TASK predicts that Ca2CdZnO2S2 [P3m1] has a mh* (harmonic average over directions) of 0.702 m_e. MACE-MPA-0 (machine-learned potential) predicts that K2Sn2O5 [C2/m] has a volume per atom of 19 Å³/atom. vdW-DF2 predicts that Cu3AgPd5 [I-4m2] has a calculated band gap of 0.0 eV. HSE06+D3 gives C9H7P3 [P-1] (+1% biaxial strain in the (001) plane) a volume per atom of 14 Å³/atom. HSE06 predicts that GeS2 [I-42d] (biaxial ε∥ = +2%, (100) plane) has a volume per atom of 25 Å³/atom. In experiments on unstrained GeS2 (I-42d), the volume is 22.88 Å³/atom (diffraction). r²SCAN predicts that LiMgLa2Co2Si4 [C222] has a ΔHf of -0.5 eV/atom. HSEsol gives AlCl3 [R-3] a calculated band gap of 6.7 eV. r²SCAN predicts that FeCo4Pt [P6/mmm] has an electron spin polarization in an energy window around EF of -64.15 % and a largest on-site spin moment of 3.063 μB.